Simulation summary

Compound & Symmetry & System & Functional & Result & observed \\
\hline
Ge1 K2 P2 & #72 & - & hybrid DFT (HSE06) & computed band gap 1.9 eV & - \\
AlB2-type ScB₂ & - & - & DFT (r2SCAN) & width of the clear window above the lowest plasmon 0.00 eV; width of the hyperbolic range of photon energy 0.00 eV; lightness L* 69; redness a* -4; yellowness b* -4.1; least plasma energy over polarisations 5.32 eV & - \\
ScRuB2 & Pnma & - & r2SCAN with the coupling to phonons & Sommerfeld coefficient γ in r2SCAN 8.33 mJ/(mol K²) & - \\
(101̄2) Ge1 Ta2 V3 surface & #194 & - & DFT (r2SCAN) & surface energy 2.8 J/m2 & - \\
Sc1 Te1 & #194 & - & DFT (PBEsol) & volume 24 Å³/atom & volume = 24.71 Å³/atom (293 K, diffraction) \\
Na1 O3 P1 & #14 & - & Boltzmann equation in r2SCAN & share of the lattice thermal conductivity that is tunnelling between modes at 300 K by the Boltzmann equation in r2SCAN 35.17 %; ratio of the lattice thermal conductivity in r2SCAN at 300 K in the best direction to that in the worst 1.53; lattice thermal conductivity in r2SCAN at 300 K in the worst direction 0.90 W/(m K); mean width of the phonons, as a share of their frequency, in r2SCAN at 300 K 4.4 %; mean lattice thermal conductivity at 300 K by the Boltzmann equation in r2SCAN 1.11 W/(m K) & - \\
Sb1 Sc5 Se5 & #8 & spin-orbit: if heavy & the Boltzmann equation for a metal (r2SCAN, scaled by Ziman's formula, with PBEsol's spin-orbit correction) & phonon-limited resistivity at 77 K by Ziman's formula in r2SCAN, with any correction for spin-orbit coupling 4.62 μΩ cm & - \\
(010) Mn2 O5 Sr2 surface & #55 & - & DFT (r2SCAN) & surface energy 1.2 J/m2 & - \\
Al2 O1 Zr3 & #127 & - & DFT (r2SCAN) & magnetic moment 0.0 μB/atom & - \\
Ca6 O8 Ti1 & #225 & - & DFT (r2SCAN) & bulk modulus 115 GPa & - \\
C2 Nb3 & #12 & - & r2SCAN+rVV10, from the Fermi surface & mean plasma frequency 3.64 eV & - \\
Al2 Cu2 Se3 Te1 & #5 & - & strained cells' levels (r2SCAN, without spin-orbit coupling) & electrons' deformation potential 4.8 eV & - \\
orthorhombic ZnSnN₂ & #33 & - & DFT (r2SCAN) & density 6.54 g/cm³; energy above competing phases -71 meV/atom; cohesive energy 3.67 eV/atom & - \\
Ca3 Ir1 Na1 O6 & #167 & - & DFT (r2SCAN) & density 5.24 g/cm³; energy above competing phases -3 meV/atom; cohesive energy 5.20 eV/atom & - \\
(130) Ga1 Hf3 O1 surface & #63 & - & DFT (r2SCAN) & surface energy 1.6 J/m2 & - \\
YCuTe2 & P3m1 & - & DFT (r2SCAN) & volume 28 Å³/atom & - \\